{"compound": "Rb4Li4TeSe3", "space_group": "I4mm", "method": "DFT-PBEsol", "static k value": 8.8}
{"compound": "CsNa2BN2", "space_group": "I4/mmm", "method": "DFT-PBEsol", "static k value": 10.5}
{"compound": "RbMgH2F", "space_group": "P4/mmm", "method": "SOGGA11", "static k value": 15.4}
{"compound": "9R-zinc(II) sulfide", "expt.": "ZnS (ZnS type): static permittivity = 8.3", "method": "DFT-PBEsol", "static k value": 8.9}
{"compound": "calcium zirconium sulfide Ca6ZrS8", "space_group": "Fm-3m", "method": "DFT-PBEsol", "static k value": 12.8}
{"compound": "delafossite YCuO2", "space_group": "R-3m", "method": "r2SCAN+D3(BJ)-ATM", "static k value": 10.2}
{"compound": "intermetallic MgTiIrIn", "space_group": "F-43m", "method": "DFT-PBEsol", "remark": "doubtful", "static k value": 39.9}
{"compound": "α-zinc pyrovanadate", "space_group": "C2/c", "system": "+2.25% shear deformation between [010] and [100]", "expt.": "unstrained Zn2V2O7 (C2/c): static permittivity = 9.67 (polycrystal, microwave dielectric measurement)", "method": "DFT-PBEsol", "static k value": 9.9}
{"compound": "barium tin sulfide Ba3SnS4", "space_group": "Pmm2", "system": "at 6 GPa", "method": "DFT-PBEsol", "static k value": 17.4}
{"compound": "scandium indium oxide ScIn3O6", "space_group": "R3", "method": "DFT (r2SCAN)", "static k value": 13.6}
{"compound": "Mg5SSeTe3", "space_group": "R3m", "system": "+1.6% uniaxial deformation along [0001], cell otherwise fixed", "method": "DFT-PBEsol", "static k value": 8.1}
{"compound": "Cs3F2Br", "space_group": "P-3m1", "method": "DFT-PBEsol", "static k value": 9.0}
{"compound": "MgLu2GeO6", "space_group": "R3", "system": "(0001) in-plane biaxial strain of +1.2%", "method": "DFT-PBEsol", "static k value": 14.7}
{"compound": "yttrium monoaluminate", "space_group": "P21/m", "expt.": "YAlO3 (Pnma): static permittivity = 15.7 (at 10 GHz)", "method": "DFT (LDA)", "static k value": 8.8}
{"compound": "CdSiP2", "space_group": "I-42d", "system": "+1.2% uniaxial strain along [110]", "method": "DFT-PBEsol", "remark": "doubtful", "static k value": 13.5}
{"compound": "cesium copper sulfide CsCuS", "space_group": "P63/mmc", "method": "DFT-PBEsol", "remark": "doubtful", "static k value": 11.5}